Simulation summary

## MgZn2O3 (Cm), Cm order with 50% unlike pairs
DFT (LDA) results
energy of formation: -2.1 eV/atom

## ordered Cd0.25Zn0.75S (P3m1), -0.75% biaxial strain in the (10-10) plane
DFT (LDA) results
energy relative to the unstrained cell: 0.903 meV/atom
mean in-plane stress, positive in tension: -0.958 GPa

## Sn5ZrCr4O15 (Cmm2)
PBE+U results
net moment: 0.3 μB/atom

## TiCoAgAl (P4mm), -3.6% biaxial strain in the (001) plane
EAM (force field) results
remark: doubtful: it relaxed to a cell whose proportions differ from the given one's by over 8%
volume: 15 Å³/atom

## RuRhCo2 (P3m1)
DFT-PBEsol results
volume: 12 Å³/atom

## NbMnB4 (Pmmm)
DFT-PBEsol results
density of states within about 0.4 eV of the Fermi level: 0.391 states/eV per atom
largest spin moment on one atom: 1.901 μB

## TaMo3S6Se2 (Pm), +1% biaxial strain in the (001) plane
GFN1-xTB (tight binding) results
density of states within about 0.4 eV of the Fermi level: 0.342 states/eV per atom

## Na2TaNbO6 (R3), +0.75% biaxial strain in the (0001) plane
PET-OMat-S (machine-learned potential) results
lowest optical phonon at the zone centre (negative if imaginary): 132.4 cm⁻¹

## Hf2AlN3 (Immm), at 12 GPa
DFT-r2SCAN results
lattice constant a: 3.000 Å
lattice constant b: 4.374 Å
lattice constant c: 9.289 Å
density: 11.61 g/cm³
mean distance to the nearest neighbour: 2.091 Å
mean distance from the Al site to its 6 nearest neighbours: 2.079 Å

## cubic PbTiO3 (Pm-3m)
DFT-HSE06 results
theoretical smallest direct gap: 2.773 eV

## Ga2AlSbAs2 (I-4m2)
PBEsol+D3(BJ) results
mean electron mass: 0.05 m_e

## WTiO4 (Pmmm), -1.5% biaxial strain in the (100) plane
DFT-PBEsol results
volume: 11 Å³/atom

## greenockite (CdS)
HSE06@PBE results
theoretical band gap: 2.0 eV
experiment: band gap 2.4 eV (bulk)

## ordered AlP0.6As0.4 (Imm2)
DFT-PBEsol results
remark: without LO-TO splitting
top optical phonon: 436 cm-1

## CuTlSn2As4 (I-4), at 3 GPa
PBE+rVV10L results
theoretical band gap: 0.0 eV

## Ta2Nb3C2N3 (Amm2), +2% biaxial strain in the (001) plane, other dimensions held
DFT-r2SCAN results
mean distance to the nearest neighbour: 2.255 Å
shortest distance from N to its first shell of neighbours: 2.215 Å
longest distance from N to its first shell of neighbours: 2.316 Å

## Sn2HfSiO8 (C2)
MACE-MPA-0+D3(BJ) (machine-learned potential) results
lowest optical phonon at the zone centre (negative if imaginary): 47.91 cm⁻¹

## La2TiScO6 (P4/mmm)
SevenNet-0 (machine-learned potential) results
remark: without LO-TO splitting
top optical phonon: 658 cm-1

## ordered In0.5Ga0.5S (Pm)
r²SCAN+D3(BJ) results
mean electron mass: 0.23 m_e

## Zn4SSe2Te (Amm2)
DFT (LDA) results
remark: doubtful
static permittivity: 11

## Sb2SeTe2, sheet, +0.75% biaxial strain in its plane
PET-OMat-S (machine-learned potential) results
remark: without LO-TO splitting
top optical phonon: 170 cm-1

## PbCdS2 (R3m)
SevenNet-l3i5 (machine-learned potential) results
energy of formation: -0.5 eV/atom

## HfPtS4 (P2/m)
PBE+D3(BJ) results
theoretical band gap: 0.7 eV

## α-Si3N4 (P31c), at 1.5 GPa
optB88-vdW results
theoretical band gap: 4.7 eV
experiment: Si3N4 (P31c) at ambient pressure: optical gap 5.6 eV (powder, diffuse reflectance edge)